DFT results

Formula & Space group & System & Functional & Remark & Result & observed \\
\hline
skutterudite iridium triantimonide & - & - & DFT-r2SCAN & - & lattice constant a 9.327 Å; density 9.128 g/cm³; mean distance to the nearest neighbour 2.636 Å; shortest distance from Ir to its first shell of neighbours 2.636 Å; longest distance from Ir to its first shell of neighbours 2.636 Å & a = 9.253 Å (skutterudite, 298 K), density = 9.35 g/cm³ (skutterudite) \\
HfSnSi2O8 & No. 8 & - & MACE-MPA-0 (machine-learned potential) & - & highest zone-centre vibration of the computed cell 880.9 cm⁻¹; energy relative to the Pm order with 22% unlike pairs -13.82 meV/atom & - \\
BaZnOS (barium zinc oxysulfide) & No. 63 & +2.4% biaxial strain parallel to (100) & PBE+D3(BJ) & - & calculated smallest direct gap 2.407 eV & - \\
Zr5HfN6 & No. 187 & +1.2% biaxial strain parallel to (10-10) & PET-MAD-S 1.6 (machine-learned potential) & - & volume 12.2 Å³ per atom & - \\
SnCoRu2 & No. 131 & - & optB88-vdW & doubtful: it includes the strain energy of another functional's geometry & formation energy 0.25 eV per atom & - \\
Na2Mn2AsSb & P4mm & -0.75% biaxial strain in the (001) plane & DFT-PBEsol & - & largest spin moment on one atom 3.416 μB; energy relative to the unstrained cell 0.625 meV/atom; mean in-plane stress, positive in tension -0.579 GPa & - \\
ε-iron monosilicide & - & -0.5% biaxial strain parallel to (111) & MACE-MPA-0 (machine-learned potential) & - & energy relative to the unstrained cell 0.680 meV/atom; mean in-plane stress, positive in tension -2.034 GPa & - \\
WTiN & No. 8 & under biaxial strain of -2.25% in the (001) plane, other dimensions fixed & DFT-r2SCAN & - & mean distance to the nearest neighbour 2.044 Å; shortest distance from Ti to its first shell of neighbours 2.015 Å; longest distance from Ti to its first shell of neighbours 2.062 Å & - \\
PbSb2O6-type strontium metaantimonate & - & - & HSE06@PBE & - & calculated smallest direct gap 4.664 eV & - \\
Ti3Al (trititanium aluminide) & No. 194 & - & r2SCAN+rVV10 & - & volume 16.5 Å³ per atom & volume = 16.72 Å³/atom (300 K, diffraction) \\
LuZnKH6 & No. 156 & - & DFT-PBEsol & doubtful & lattice constant c 4.131 Å & - \\
TiNb2HfC4 & No. 12 & -1.5% biaxial strain parallel to (100) & DFT-r2SCAN & - & density of states within about 0.2 eV of the Fermi level 0.309 states/eV per atom; energy relative to the unstrained cell 9.832 meV/atom; mean in-plane stress, positive in tension -9.405 GPa & - \\
Ti2ZrPb3O9 & No. 65 & - & DFT-r2SCAN & - & longest distance from O to its first shell of neighbours 2.100 Å & - \\
ZrCl4 (zirconium tetrachloride) & No. 13 & - & PBE+D3(BJ) & doubtful & volume 27.2 Å³ per atom & volume = 27.82 Å³/atom (diffraction) \\
TiSiO4 (titanium orthosilicate) & No. 65 & - & DFT-r2SCAN & - & hole mass (harmonic mean over directions) 1.738 m_e & - \\
mitrofanovite Pt3Te4 & R-3m & +1.6% biaxial strain in the (0001) plane & DFT (LDA) & - & calculated band gap 0.00 eV & unstrained Pt3Te4 (trigonal layered mitrofanovite, R-3m): band gap = 0 eV (metallic, no gap) \\